Calculated properties

[HSE06] Ca₂BiInS₅ [Cmc2₁, No. 36]: theoretical smallest valence-to-conduction band gap at the same k-point = 2.800 eV
[PET-OMAD-S (machine-learned potential)] SrMgSn2Se4 [Imma], Imma order with 62% unlike pairs: bulk modulus B = 53 GPa
[rVV10] C₆H₂Cl₂N₂O [P2₁2₁2₁, No. 19]: me* = 4.57 m_e
[BEEF-vdW] Pb₃Zn₄Te₇ [Cm, No. 8]: directionally averaged hole effective mass (harmonic mean) = 0.688 m_e
[PBEsol] Co3PO7 [R3m] (remark: not the ground state): mean atomic volume = 10.2 Å^3/atom
[BLYP] YPd₂Al [P6₃/mmc, No. 194], -1% biaxial strain in the (0001) plane: mean atomic volume = 19.7 Å^3/atom
[PBEsol+DMFT] FePt2Rh [I-4m2]: theoretical band-gap energy = 0.00 eV
[PBEsol] LiScTiCoCu₂Al₃ [Pm, No. 6] (remark: without LO-TO splitting): top zone-centre optical mode = 409 cm-1
[HSEsol] V₂Al [Cmcm, No. 63]: electronic density of states near the Fermi level (within about 0.2 eV) = 0.544 states/eV per atom, relative total energy (I4/mmm phase taken as zero) = 37.53 meV atom⁻¹
[GW (G0W0@r2SCAN)] MgZn₂O₃ [P3m1, No. 156], +2.4% uniaxial strain along [11-20], other dimensions held: theoretical band-gap energy = 2.94 eV; vs observed: MgZn2O3 (alloy, P63mc): band gap 3.99 eV (film, optical transmission)
[SevenNet-l3i5+D3(BJ) (machine-learned potential)] MgSn₂ZnO₄ [Imm2, No. 44] (remark: without LO-TO splitting): top zone-centre optical mode = 538 cm-1
[PET-OMat-S (machine-learned potential)] TiTa₂Cu [P4mm, No. 99] (remark: without LO-TO splitting): top zone-centre optical mode = 233 cm-1
[PBEsol] Ag2InGaGeO6 [C2]: mean atomic volume = 13.6 Å^3/atom
[r2SCAN+rVV10] orthorhombic Cr₂B, +3.6% biaxial strain in the (001) plane: electronic density of states near the Fermi level (within about 0.4 eV) = 0.795 states/eV per atom
[PBEsol+DMFT] PtTi [P213]: largest long-lived d-shell local moment in the paramagnetic state = 0.226 μ_B, highest instantaneous on-site magnetic moment of the d electrons = 1.602 μ_B, quasiparticle mass enhancement factor m*/mb = 1.200
[MGGAC] rhombohedral LaAlO₃, -1% biaxial strain in the (10-10) plane: theoretical smallest valence-to-conduction band gap at the same k-point = 4.429 eV; vs observed: unstrained LaAlO3 (R-3c): band gap 5.6 eV (single crystal, optical measurement)
[RPA@r2SCAN] MgCu₄In [F4̄3m, No. 216]: ΔHf = -0.13 eV per atom
[r2SCAN] Cr₂C [Fddd, No. 70], -1.5% biaxial strain in the (001) plane: theoretical band-gap energy = 0.00 eV
[optB88-vdW] Al2TeS [P4/mmm]: mean atomic volume = 22.1 Å^3/atom
[SevenNet-l3i5 (machine-learned potential)] Zr₃Ga₅ [Pmmm, No. 47] (remark: doubtful: it relaxed to a cell whose proportions differ from the given one's by over 8%): mean atomic volume = 18.4 Å^3/atom
[GLLB-SC] MgHg₂Zn₃Te₆ [Pmm2, No. 25], at 3 GPa: theoretical smallest valence-to-conduction band gap at the same k-point = 1.287 eV
[r2SCAN+D3(BJ)] C₂H₄O₂SSe [Pc, No. 7], -3% uniaxial strain along [010] (remark: doubtful): directionally averaged hole effective mass (harmonic mean) = 1.596 m_e
[WC] Zn₂Pb₅S₅Se₂ [Cm, No. 8] (remark: doubtful: it includes the strain energy of another functional's geometry): ΔHf = -0.52 eV per atom
[r2SCAN+D3(BJ)] LuInS₃ [Cmc2₁, No. 36]: length of lattice vector a = 3.967 Å, b-axis length = 19.40 Å, c-axis lattice parameter = 6.448 Å, mass per unit volume = 5.166 g/cm3, average nearest-neighbor distance = 2.493 Å
[PET-OMat-S (machine-learned potential)] Mg2MnAs2O8 [P-1]: Hill-averaged shear modulus GH = 31.57 GPa, polycrystalline Young's modulus (Hill) = 82.17 GPa, Poisson's ratio (Hill) = 0.301, vL (polycrystal) = 5.452 km/s, polycrystalline shear wave velocity = 2.906 km/s, θD from elastic constants = 410.8 K
[r2SCAN] SrCu₂GeO₄ [P3₂21, No. 154]: mean atomic volume = 12.9 Å^3/atom
[HSE06] Ga2SSe2 [Immm]: theoretical band-gap energy = 0.00 eV
[PBEsol] Nb₂TaMo₆ [C2/m, No. 12]: mass per unit volume = 10.88 g/cm3, average nearest-neighbor distance = 2.728 Å, length of lattice vector a = 13.07 Å, b-axis length = 4.476 Å, c-axis lattice parameter = 5.273 Å, lattice angle β of the conventional cell = 111.2 degrees
[PBEsol] Sc₄PdAg₃ [P4/mmm, No. 123]: ΔHf = -0.45 eV per atom
[HSE06+D3(BJ)] NbS₃ [Cmcm, No. 63]: ΔHf = -1.02 eV per atom
[PBEsol] CsRb₃P₂I₁₀ [Pmm2, No. 25]: relative permittivity εr (electronic contribution, averaged over directions) = 4.771, zero-frequency electronic refractive index (directional average) = 2.184
[HSE06] fluorite-type AuIn₂, +3% biaxial strain in the (110) plane: electronic density of states near the Fermi level (within about 0.2 eV) = 0.317 states/eV per atom, avg. Fermi velocity vF = 13.13 10⁵ m/s, E_strain = 7.790 meV atom⁻¹, mean in-plane stress σ∥ (positive = tensile) = 1.917 GPa